TlPSeS2 in Immm by r²SCAN+rVV10 -> density 4.99 g/cm³, energy above competing phases 7 meV/atom, cohesive energy 3.31 eV/atom
LaB3N4 in P-62c, hexagonal by HSE06 hybrid DFT -> theoretical band gap 2.67 eV
Zr4GaP2Te4 (001) in P2/m, monoclinic by r2SCAN meta-GGA -> work function 5.28 eV
L12 Pd3La by r2SCAN meta-GGA -> volume 18.6 Å³/atom; vs expt.: volume 18.89 Å³/atom (diffraction)
Al12Ir2Ni9CoLa12 (10-1) in Pm, monoclinic by r2SCAN meta-GGA (remark: on the La3CoNi2 side of (10−1), C next to Co and La, H to Co) -> barrier to splitting adsorbed CH4 in r2SCAN 0.42 eV, barrier to splitting gaseous CH4 in r2SCAN 0.27 eV, transition-state energy for splitting CH4 in r2SCAN 0.27 eV
Rh3GaAs2 in Pnma, (031) surface by r2SCAN meta-GGA (remark: on (031), C next to Ga, H to Rh) -> energy of CH4's fragments side by side in r2SCAN 0.19 eV
Tl3PO4 in P63 by r²SCAN+rVV10 -> shear modulus 14 GPa, Young's modulus 34 GPa
Sr2BaGe3O9 in P-1, triclinic by DD-r²SCANH with spin-orbit coupling -> excess of the least direct gap over the band gap by DD-r2SCANH 0.00 eV
MnY4S7 in Cm, monoclinic by r2SCAN meta-GGA -> largest atomic moment 4.35 μB, magnetisation 0.00 T, lead of parallel spins over the best other order -8 meV per magnetic atom
Mg14Cd6Zn14TeSe35 in Cm, (001) surface by r2SCAN meta-GGA -> surface energy 0.60 J/m2
GaMg2SbN4 in Pc, monoclinic, Zn-on-Ga substitution (Zn_Ga) by r²SCAN+rVV10, against HSE06's band edges -> Zn's acceptor level above the valence-band top 0.89 eV, defect's deepest level, from the nearer band edge 0.89 eV
WTiN2 in R3m, rhombohedral by r2SCAN meta-GGA -> energy of formation -1.04 eV/atom
Ni13OsO14 in R-3 by r²SCAN+U -> net moment 0.07 μB/atom
AlWO4 in P21/c, (111) surface by r²SCAN+U -> ionization energy 6.00 eV
CoMn2V4Si (01-15) in R-3m, rhombohedral by r2SCAN meta-GGA -> surface energy 2.37 J/m2
Fe14Ca4O25 in R32, rhombohedral by r²SCANh (remark: the magnetic order is undecided) -> net moment 0.47 μB/atom